First-principles data

| crystal | symmetry | system | lab value | functional | remark | result |
|---|---|---|---|---|---|---|
| Sn₂GeS₆ | P-3m1, No. 164 | cell parameters taken from Sn₂GeSe₆ | - | r2SCAN+rVV10 | - | mean NN distance 2.577 Å; mean distance between the sulfur site and the 3 closest atoms 2.577 Å |
| CoPd | Pm-3m, No. 221 | cell parameters taken from CoNi | unstrained CoPd (alloy, Fm-3m): saturation moment per atom 1.165 μB (magnetic induction) | mBEEF | - | magnetic moment per atom 1.15 μB/atom |
| Y₂ScGaO₆ | R-3, No. 148 | cell parameters taken from Y₂ScAlO₆ | - | r²SCAN | - | mean NN distance 2.009 Å; mean distance between the gallium site and the 6 closest atoms 1.950 Å |
| Mg₄La₄Al₃CdIn₄ | P-43m, No. 215 | - | - | GGA-PBEsol | - | heat of formation -0.31 eV atom⁻¹ |
| WCo2 | Fd-3m | spins alternating (001) planes | - | GGA-PBEsol | - | mass density 14.40 g/cc; mean NN distance 2.441 Å |
| gallium tantalate (GaTaO₄) | Immm, No. 71 | - | - | GGA-PBEsol | - | bulk modulus K 214 GPa |
| PdNb₂S₆ | C2/m, No. 12 | (010)-plane biaxial strain: +1.2% | - | r²SCAN | - | density of states within about 0.2 eV of the Fermi energy 0.147 states/eV per atom |
| Cs2Hg2Br2I3Cl | Pm | +1.6% uniaxial strain along [001] | - | GGA-PBEsol | doubtful | hole effective mass (harmonic mean over directions) 2.075 m_e |
| Rb₂CoF₆ | Fm-3m, No. 225 | cell parameters taken from Cs₂CoF₆ | - | r²SCAN | - | magnetic moment per atom 0.56 μB/atom |
| TiSn₃S₇Te | P3m1, No. 156 | - | - | HSE | - | calculated VBM–CBM gap 0.00 eV |
| BTe | Fmm2 | - | - | HSE06+D3 | - | calculated minimum direct band gap 3.159 eV |
| Sc₃CoGa₃Ge₂ | P-62m, No. 189 | - | - | r2SCAN+rVV10 | - | heat of formation -0.74 eV atom⁻¹ |
| Na₂LiCa₆N₃Se₃ | C2/m, No. 12 | - | - | GGA-PBEsol | - | volume 19.4 A^3/atom |
| Zr₄NO | P-42₁m, No. 113 | - | - | r²SCAN | - | volume 16.1 A^3/atom |
| bismuth telluride (Bi₂Te₃) | C2/m, No. 12 | under 0.5 GPa | Bi2Te3 (R-3m) at ambient pressure: density 7.809 g/cm³ (X-ray density, powder XRD) | rev-vdW-DF2 | - | a-axis length 15.67 Å; unit cell dimension b 4.339 Å; c 9.843 Å; mass density 7.969 g/cc; mean NN distance 2.995 Å; shortest Bi–neighbor distance in the first coordination shell 2.981 Å |
| TiCoNi₂ | P4/mmm, No. 123 | - | - | GGA-PBEsol | - | longitudinal sound velocity v_l (polycrystalline) 6.655 km/s; polycrystalline transverse sound velocity 3.691 km/s; θ_D from elastic constants 547.9 K |